Simulation summary

HSE06+D3(BJ) run on monoclinic PO₂ (C2, no. 5) (remark: without LO-TO splitting) finished: highest-frequency Γ mode without LO–TO splitting = 1016 cm^-1
DFT-PBEsol run on cubic Cd-Rh-Sn compound CdRh₂Sn (Fm3̄m, no. 225) (remark: without LO-TO splitting) finished: highest-frequency Γ mode without LO–TO splitting = 184 cm^-1
DFT (r2SCAN) run on rhombohedral MgHgO₂ (magnesium mercury oxide) (R3̄m, no. 166), uniaxially strained by +2% along [11̄00] (remark: without LO-TO splitting) finished: highest-frequency Γ mode without LO–TO splitting = 676 cm^-1
PET-OMAD-S (machine-learned potential) run on BeCuInSe3 (Cm) (remark: without LO-TO splitting) finished: highest-frequency Γ mode without LO–TO splitting = 504 cm^-1
hybrid DFT (HSE06) run on trigonal Ga-Pt compound Ga₃Pt₂ (P3̄m1, no. 164) (remark: without LO-TO splitting) finished: highest-frequency Γ mode without LO–TO splitting = 225 cm^-1
DFT (r2SCAN) run on tetragonal Sc₄Ta₄Sn₃Ge (scandium tantalum tin germanide) (I4mm, no. 107) (remark: without LO-TO splitting) finished: highest-frequency Γ mode without LO–TO splitting = 253 cm^-1
DFT (LDA) run on orthorhombic PbSnSeTe (Pmn2₁, no. 31) (remark: without LO-TO splitting) finished: highest-frequency Γ mode without LO–TO splitting = 171 cm^-1
DFT-PBEsol run on orthorhombic MgCa₂S₃ (magnesium calcium sulfide) (Immm, no. 71) (remark: without LO-TO splitting) finished: highest-frequency Γ mode without LO–TO splitting = 281 cm^-1
DFT (r2SCAN) run on hexagonal CuS (copper sulfide) (P6₃mc, no. 186), under biaxial strain of -2.4% in the (0001) plane (remark: without LO-TO splitting) finished: highest-frequency Γ mode without LO–TO splitting = 334 cm^-1; vs experiment: CuS (hexagonal covellite, P63/mmc): highest zone-centre phonon = 471 cm⁻¹ (film, Raman spectroscopy)
Stillinger-Weber (force field) run on rhombohedral Zn₄S₃Te (R3m, no. 160), uniaxially strained by -1.5% along [0001] (remark: without LO-TO splitting) finished: highest-frequency Γ mode without LO–TO splitting = 453 cm^-1
MACE-MPA-0 (machine-learned potential) run on YLuHgO2 (I4mm) (remark: doubtful: it relaxed to a cell whose proportions differ from the given one's by over 8%; without LO-TO splitting) finished: highest-frequency Γ mode without LO–TO splitting = 453 cm^-1
hybrid DFT (HSE06) run on K2BaPtO4 (I-4m2) (remark: without LO-TO splitting) finished: highest-frequency Γ mode without LO–TO splitting = 737 cm^-1